First-principles data

- trigonal Sc₂Ge₂S₅ in #164, 2D form, 1-layer: HSE06 hybrid DFT theoretical band gap 1.48 eV
- InGaAsSb in Pmm2: HSEsol (remark: doubtful: the step to a band edge, which was taken from another method's bands, may not hold here) theoretical band gap 0.00 eV
- monoclinic Bi₄SSe₅ in #12, 2D form, layer count 2: r2SCAN+D4 theoretical band gap 0.75 eV
- MoSSe in Pnma, sheet, 3 layers: HSE06@PBE theoretical band gap 1.57 eV; vs observed: MoSSe (Janus 1H monolayer, P3m1): optical gap = 1.75 eV (monolayer, 77 K, photoluminescence)